Compound & Space group & Case & experiment & Method & Result \\
\hline
CrAgSeTe & R3m, No. 160 & (0001)-plane biaxial strain: +3% & - & PBEsol & atomic volume 26.5 A^3/atom \\
LaCu₃Pt₂ intermetallic & P6/mmm, No. 191 & - & - & vdW-DF2 & calculated VBM–CBM gap 0.00 eV \\
CuAu-type GaInAs₂ & - & - & - & SevenNet-0 (machine-learned potential) & isotropic shear modulus μ (Hill approximation) 20.93 GPa; VRH Young's modulus 54.77 GPa; C11 78.22 GPa; C12 26.62 GPa; C13 36.29 GPa; C33 73.72 GPa \\
Ni₂RuCoZr₂Si₄ & C222, No. 21 & - & - & PBE & theoretical density 6.689 g/cm3; average distance from each atom to its closest neighbor 2.399 Å; length of lattice vector a 5.366 Å; lattice parameter b 9.866 Å; lattice parameter c 5.367 Å; average nearest-neighbor distance at the 4-coordinate Co site 2.252 Å \\
strontium gallium arsenide Sr₆GaAs₅ & P6₃/mcm, No. 193 & - & - & optB88-vdW & average electron effective mass 0.30 mₑ \\
MnFe₂Co intermetallic & Pmmm, No. 47 & [100] axis strained uniaxially by -2.25% & - & SCAN & D(E) averaged from about 0.2 eV below to about 0.2 eV above E_F 0.956 states/eV per atom; mean Fermi speed 2.878 10⁵ m/s; spin polarization near E_F 21.58 %; maximum local spin moment 2.737 Bohr magnetons \\
zinc gallium indium oxide Zn₂GaIn₃O₈ & R-3m, No. 166 & - & - & MACE-MPA-0 (machine-learned potential) & B_0 139 GPa \\
barium hafnium titanium oxide Ba₃HfTi₂O₉ & Amm2, No. 38 & [001] axis strained uniaxially by -1.2% & - & r2SCAN & average electron effective mass 2.01 mₑ \\
YAlO3 & R-3c & - & YAlO3 (P63/mmc): volume = 12.34 Å³/atom (diffraction) & SevenNet-0+D3(BJ) (machine-learned potential) & atomic volume 10.2 A^3/atom \\
ilmenite-type ZnSnO3 & R-3 & +1.5% biaxial strain in the (0001) plane, other dimensions held & unstrained ZnSnO3 (R-3): optical gap = 3.7 eV (at an unstated temperature, by optical absorption) & PBEsol & calculated minimum vertical band gap 1.307 eV \\
Ta2S5 & Cmmm & - & - & MACE-MPA-0 (machine-learned potential) & min. optical phonon freq. at Γ (imag. as negative) -116.6 cm⁻¹ \\
MgGeO₃ & R32, No. 155 & (0001)-plane biaxial strain: +1.2% & unstrained MgGeO3 (Pbca): optical gap = 5.68 eV (polycrystal, 295 K, diffuse reflectance) & PBEsol & calculated VBM–CBM gap 2.80 eV \\